First-principles data

Task: estimate the DFT-PBEsol result for Al3As2Sb [I-4m2] (+2% (001) biaxial strain) (remark: doubtful).
Answer: average ε_∞ 11.26 and n_∞ (orientational average) 3.356

Task: estimate the DFT-PBEsol result for CsMgF3 [Pm-3m].
Answer: average ε_∞ 2.511, n_∞ (orientational average) 1.585 and birefringence (n_e − n_o) 0.000

Q: What does DFT-PBE give for KNaGeF6 [F-43m]?
A: The average ε_∞ is 1.875, the n_∞ (orientational average) is 1.369 and the birefringence (n_e − n_o) is 0.000.

In experiments on SrTiO3 (Pm-3m), the electronic permittivity is 5.1 (cubic perovskite, single crystal, ellipsometry).
Task: estimate the DFT-PBEsol result for cubic SrTiO3.
Answer: average ε_∞ 6.394

Experimentally, unstrained SiC (3C, F-43m) has an electronic permittivity of 6.52 (300 K). Experimentally, unstrained SiC (F-43m) has a refractive index of 2.55 (300 K).
Task: estimate the DFT-PBEsol result for β-SiC (+0.75% (110) biaxial strain).
Answer: average ε_∞ 7.147 and n_∞ (orientational average) 2.673

Q: What does PBE+D3(BJ) give for Se2S [C2] (-2% (001) biaxial strain) (remark: doubtful)?
A: The average ε_∞ is 15.22 and the n_∞ (orientational average) is 3.902.

Task: estimate the DFT (LDA) result for α-LiFeO2-type LiInO2.
Answer: average ε_∞ 4.453, n_∞ (orientational average) 2.110 and birefringence (n_e − n_o) -0.015

Task: estimate the DFT-PBEsol result for K2NaCl3 [P-3m1] (+1.2% (0001) biaxial strain).
Answer: average ε_∞ 2.388, n_∞ (orientational average) 1.545 and birefringence (n_e − n_o) 0.000

As measured, CsF (Fm-3m) has an electronic permittivity of 2.16 (293 K) and a refractive index of 1.48 (at 390 nm).
Task: estimate the DFT-PBE result for NaCl-type CsF.
Answer: average ε_∞ 2.288, n_∞ (orientational average) 1.513 and birefringence (n_e − n_o) 0.000

Q: What does DFT-PBE give for RbAu [Pm-3m] (+2.25% (001) biaxial strain)?
A: The average ε_∞ is 5.114.

Task: estimate the DFT (LDA) result for ordered Mg0.5Cd0.5Te [P3m1] (remark: doubtful).
Answer: average ε_∞ 7.002 and n_∞ (orientational average) 2.646

Task: estimate the DFT-PBEsol result for ZrGeO4 [Cmmm] (+2% uniaxial strain along [100]) (remark: doubtful).
Answer: average ε_∞ 4.970 and n_∞ (orientational average) 2.229

In the lab, NaBr (Fm-3m) shows an electronic permittivity of 2.62 (square of refractive index, labelled sodium D line) and a refractive index of 1.64 (single crystal, at 589.3 nm).
Q: What does DFT-PBEsol give for rock-salt NaBr [Fm-3m]?
A: The average ε_∞ is 2.942, the n_∞ (orientational average) is 1.715 and the birefringence (n_e − n_o) is 0.000.

Measurements on BN (F-43m) find an electronic permittivity of 4.5 and a refractive index of 2.117 (zincblende, nominally at 540-590 nm). Measurements on BN (hexagonal layered (hBN), P63/mmc) find a size of the birefringence of 0.9 (single crystal, at 250 nm, optically negative, imaging spectroscopic ellipsometry).
Q: What does PBE+D3 give for cubic BN?
A: The average ε_∞ is 4.598, the n_∞ (orientational average) is 2.144 and the birefringence (n_e − n_o) is 0.000.

Task: estimate the DFT-PBE result for rhombohedral CsGeCl3 [R3m] (under biaxial strain of +1.5% in the (0001) plane, other dimensions fixed) (remark: doubtful).
Answer: average ε_∞ 3.488 and n_∞ (orientational average) 1.868

Experiment gives unstrained CuI (F-43m) an electronic permittivity of 4.84 and a refractive index of 2.346 (at 589.3 nm).
Q: What does DFT-PBEsol give for zinc blende CuI (-1.5% (111) biaxial strain) (remark: doubtful)?
A: The average ε_∞ is 6.705 and the n_∞ (orientational average) is 2.589.

In experiments on CdS (F-43m), the electronic permittivity is 5.27 (zincblende) and the refractive index is 2.5 (hawleyite, at 589 nm).
Q: What does DFT-PBEsol give for zinc blende CdS [F-43m] (remark: doubtful)?
A: The average ε_∞ is 6.582 and the n_∞ (orientational average) is 2.566.

Task: estimate the r2SCAN+D3(BJ)-ATM result for ordered Mg0.5Zn0.5O [Pmc21] (+3% strain along [100], no Poisson relaxation).
Answer: average ε_∞ 3.424 and n_∞ (orientational average) 1.850

Task: estimate the DFT-PBEsol result for BaSnTi2O6 [Pmm2] (remark: doubtful).
Answer: average ε_∞ 6.820 and n_∞ (orientational average) 2.611

Task: estimate the DFT-PBEsol result for In2AlN3 [I-4m2] (on the lattice of Ga2AlN3) (remark: doubtful).
Answer: average ε_∞ 6.253 and n_∞ (orientational average) 2.501

Q: What does DFT-PBEsol give for InAlPAs [R3m] (remark: doubtful)?
A: The average ε_∞ is 10.47 and the n_∞ (orientational average) is 3.235.

Task: estimate the DFT (LDA) result for AlBN2 [R3m] (at 2.5 gigapascals).
Answer: average ε_∞ 4.810, n_∞ (orientational average) 2.193 and birefringence (n_e − n_o) -0.008

When TiO2 (phase not stated) is measured, the refractive index is 2.555 (single crystal, at 690.7 nm, 298 K). When TiO2 (rutile, P42/mnm) is measured, the electronic permittivity is 7.37 (weighted mean over directions).
Q: What does DFT-PBEsol give for TiO2-II [Pbcn]?
A: The average ε_∞ is 7.512 and the n_∞ (orientational average) is 2.741.

Q: What does DFT-r2SCAN give for InAlO3 [P63/mmc] (+1% uniaxial strain along [0001])?
A: The average ε_∞ is 3.645, the n_∞ (orientational average) is 1.909 and the birefringence (n_e − n_o) is -0.061.